Computed values

| Crystal | Symmetry | Case | experimental value | Functional | Remark | Result |
|---|---|---|---|---|---|---|
| SnGe2 | C2/m | (001)-plane biaxial strain: +2% | - | PBE+D3 | - | atomic volume 28.6 A^3/atom |
| CoMnK2F6 | P4/mmm | uniaxial strain ε = +1.6% along [100] | - | DFT-PBEsol | not the ground state | atomic volume 13.8 A^3/atom |
| SnGeS2TeSe | - | free-standing 2D crystal, uniaxially strained in-plane by +3%, normal to a shortest lattice vector | - | DFT-PBE | - | a-axis length 3.624 Å; lattice parameter b 13.37 Å; average nearest-neighbor distance 2.585 Å; thickness d from the bottommost to the topmost atom 3.914 Å; shortest Te–neighbor distance in the first coordination shell 2.849 Å; longest Te bond length in the first coordination shell 2.967 Å |
| PbSiAsSb | R3m | - | - | rev-vdW-DF2 | without LO-TO splitting | highest-frequency Γ mode without LO–TO splitting 415 cm^-1 |
| BiSbI6 | - | free-standing 2D crystal, under an in-plane biaxial strain of +1.6% | - | DFT (LDA) | without LO-TO splitting | highest-frequency Γ mode without LO–TO splitting 171 cm^-1 |
| NbTaY3La3O14 | P1 | (001)-plane biaxial strain: -1.6% | - | SCAN | doubtful | effective mass of electrons 1.90 m_0 |
| TiFe2BaO6 | R3 | [0001] axis strained by +2%, remaining dimensions unchanged | - | SCAN | - | hole effective mass (harmonic mean over directions) 1.685 m_0; maximum site-projected spin moment 3.963 μB |
| LuIn2Al | P4/mmm | on the lattice of LuIn2Ga | - | PW91 | - | incompressibility 58 GPa |
| PrBi2O4I | P4/mmm | +1% uniaxial strain along [100], other dimensions held | - | DFT-PBEsol | - | average nearest-neighbor distance 2.449 Å; shortest Bi–neighbor distance in the first coordination shell 2.257 Å; longest Bi bond length in the first coordination shell 2.268 Å |
| ScTaO4 | Cmc21 | - | - | DFT-r2SCAN | - | atomic volume 12.7 A^3/atom |
| ordered Ga0.5Al0.5Bi | P-4m2 | uniaxial strain ε = +2% along [001] | - | DFT (LDA) | without LO-TO splitting | highest-frequency Γ mode without LO–TO splitting 297 cm^-1 |
| TiTaNb2Ru8 | R3m | - | - | r2SCAN+rVV10 | doubtful: it includes the strain energy of another functional's geometry | formation energy per atom -0.08 eV/atom |
| alpha-molybdenum ditelluride | - | (0001)-plane biaxial strain: -2% | - | rev-vdW-DF2 | - | strain energy per atom 10.22 meV/atom; avg. in-plane stress (+ = tension) -3.250 GPa |
| MoWSe2Te2 | P3m1 | - | - | r2SCAN+rVV10 | doubtful: it includes the strain energy of another functional's geometry | formation energy per atom -0.39 eV/atom |
| SiGeC14 | Imm2 | - | - | DFT-PBE | - | a-axis length 5.377 Å; lattice parameter b 5.458 Å; lattice parameter c 7.767 Å; mass density 3.917 g/cm^3; average nearest-neighbor distance 1.601 Å |
| HfZrSe4 | - | sheet, -1.5% uniaxial strain along a shortest lattice vector | - | DFT (LDA) | - | electron affinity χ 5.39 eV |
| ordered PtGe0.375Si0.625 | Pm | +1% biaxial strain in (001), no Poisson relaxation | - | DFT-PBE | - | density of states N(E) averaged over approximately E_F ± 0.4 eV 0.256 states/eV per atom |
| NiSi2 | Fm-3m | - | volume = 13.17 Å³/atom (diffraction) | r2SCAN+rVV10 | - | atomic volume 12.9 A^3/atom |
| ω-titanium | - | - | - | DFT (LDA) | - | lowest optical phonon frequency at Γ (imaginary shown as negative) 136.5 cm^-1 |
| ordered Mo0.5W0.5N | P3m1 | - | - | DFT-r2SCAN | - | formation energy per atom -0.37 eV/atom |
| ReSSe | P63mc | - | - | DFT (LDA) | - | formation energy per atom -0.32 eV/atom |
| zinc-blende hafnium monocarbide | - | [001] axis strained by +3%, remaining dimensions unchanged | - | HSE06@PBE | - | theoretical direct gap E_g,dir 1.020 eV |
| vacancy-ordered double perovskite cesium tin(IV) chloride | Fm-3m | uniaxial strain ε = +2.4% along [001] | - | r2SCAN+D3(BJ) | - | strain energy per atom 0.635 meV/atom; axial stress under uniaxial loading (tensile positive) 0.359 GPa |
| VNbTi2O8 | Immm | (010)-plane biaxial strain: -1.6% | - | PET-OMat-S (machine-learned potential) | - | atomic volume 10.9 A^3/atom |